Simulation summary

crystal  space group  case  theory  remark  result  experimental value
AlGeO₃  #162  -  DFT-HSE06  -  theoretical smallest direct gap 5.039 eV  -
ScHf3Ta2  P-62m  -  rMS-RPBEl  -  cell volume per atom 20.9 Å^3/atom  -
magnesium zinc oxide MgZnO₂  #129  -  DD-RSH-CAM  -  theoretical energy gap 5.38 eV  Mg0.5Zn0.5O (alloy): band gap 4.5 eV (film, metastable solid solution)
delafossite silver indium oxide  #166  uniaxial strain ε = -1% along [112̄0]  DFT-HSE06  without LO-TO splitting  maximum zone-center phonon frequency (no LO-TO splitting) 618 cm-1  unstrained AgInO2 (3-layer polytype, R-3m): highest zone-centre phonon 614 cm⁻¹ (powder, Raman)
TaS2  P-3m1  on the lattice of TaSe2  rev-vdW-DF2  without LO-TO splitting  maximum zone-center phonon frequency (no LO-TO splitting) 344 cm-1  unstrained TaS2 (2H, P63/mmc): highest zone-centre phonon 400 cm⁻¹ (Raman spectroscopy)
NiAuAg2  R3m  -  MACE-MPA-0 (machine-learned potential)  -  compression modulus 104 GPa  -
COS (carbonyl sulfide)  #160  -  HSE06+D3  without LO-TO splitting  maximum zone-center phonon frequency (no LO-TO splitting) 2103 cm-1  COS (R3m): highest zone-centre phonon 2004 cm⁻¹ (film, 65 K, infrared transmission at normal incidence)
CsKH2I4  I422  -  PET-MAD-S 1.6 (machine-learned potential)  -  compression modulus 10 GPa  -